InSc2N3 [No. 164] / PBE+rVV10L / theoretical band gap: 1.01 eV
KYSn2O6 [No. 38], started as Cm / AM05 / theoretical band gap: 1.40 eV
Fe3Co3Si2 [No. 160], -3% biaxial strain in the (0001) plane / WC / theoretical band gap: 0.00 eV
Hf3TiN4 [No. 12] / DFT-PBE / theoretical band gap: 0.00 eV
HfZrO4 [No. 115], +1.5% biaxial strain in the (001) plane / GW (G0W0 from PBE) / theoretical band gap: 5.61 eV
MgCdS2 [P3m1] / LDA (VWN) / theoretical band gap: 1.77 eV
WTe2, 2D slab, +1.6% uniaxial strain in its plane, at right angles to a shortest lattice vector, other dimensions held / DFT-PBEsol / theoretical band gap: 1.13 eV
InGaN2 [P3m1], at 4 GPa / GW (G0W0 from PBE) / theoretical band gap: 0.93 eV [measured: In0.5Ga0.5N (alloy, wurtzite, P63mc): band gap = 1.75 eV (film, 295 K, optical absorption)]
Pb2SnTiO6 [No. 123] / DFT-HSE06 / theoretical band gap: 3.02 eV
TiTa [Cmmm], +2% biaxial strain in the (001) plane / DFT-PBEsol / theoretical band gap: 0.00 eV
perovskite CdSnO3, +2.25% uniaxial strain along [010] / DFT-PBE / theoretical band gap: 0.59 eV [measured: unstrained CdSnO3 (Pnma): optical gap = 3.0 eV (at an unstated temperature)]
WS3 [No. 113], at 0.5 GPa / optB88-vdW / theoretical band gap: 0.63 eV
MgAl2SiO6 [No. 187], at 3 GPa / HSE03 / theoretical band gap: 2.77 eV
Fe3Si [No. 225], at 10 GPa / DFT-PBEsol / theoretical band gap: 0.00 eV [measured: Fe3Si (Fm-3m) at ambient pressure: band gap = 0 eV (metallic, no gap)]
Sn3Si [P-4m2] / DFT (LDA) / theoretical band gap: 0.00 eV
BiSb3Se2Te4 [R3m], -1.5% biaxial strain in the (0001) plane / PBE+D3(BJ) (remark: doubtful: the gap is so narrow that the bands may be crossed or inverted) / theoretical band gap: 0.07 eV
Pb2CrWTe6, 2D slab / DFT-HSE06 / theoretical band gap: 0.00 eV
Nb2F [No. 69] / RPBE / theoretical band gap: 0.00 eV
Hf2SnGeO8 [No. 71], -2.4% biaxial strain in the (001) plane, other dimensions held / r2SCAN+rVV10 / theoretical band gap: 3.10 eV
CaZn2P2 [No. 164], +0.75% biaxial strain in the (11-20) plane / HSE06@PBE / theoretical band gap: 1.53 eV
TiSi2O6 [No. 5], -0.75% biaxial strain in the (001) plane / DFT-PBE / theoretical band gap: 4.19 eV
GeC5Si2 [No. 8], -2% uniaxial strain along [100] / HSE06@PBE / theoretical band gap: 2.04 eV
TiGeO4 [No. 65], +0.8% biaxial strain in the (001) plane / GLLB-SC / theoretical band gap: 3.07 eV
Pb3Zr2TiO9 [No. 38], -3% biaxial strain in the (100) plane / r2SCAN+rVV10 / theoretical band gap: 3.07 eV
TiTaC2 [No. 10], -1.5% uniaxial strain along [001] / DFT-PBE / theoretical band gap: 0.00 eV
Ta2SiS2 [No. 166] / PBE+D3(BJ) / theoretical band gap: 0.00 eV
HfGeO4 [I-4m2], at 6 GPa / GW (G0W0 from PBE) / theoretical band gap: 5.09 eV
CaCu5-type LaCo5 [P6/mmm], +2% biaxial strain in the (0001) plane / DFT-PBEsol / theoretical band gap: 0.00 eV
PtNiAl2 [Pmn21], -2% biaxial strain in the (100) plane / DFT-PBEsol / theoretical band gap: 0.00 eV
Ag2SiF6 [No. 225] / HSE06@PBE / theoretical band gap: 4.41 eV
Sr2TiSnO6 [No. 25] / DFT-HSE06 / theoretical band gap: 3.71 eV
anatase (TiO2), at 6 GPa / GW (G0W0 from PBE) / theoretical band gap: 3.55 eV [measured: TiO2 (anatase, I41/amd) at ambient pressure: band gap = 3.2 eV]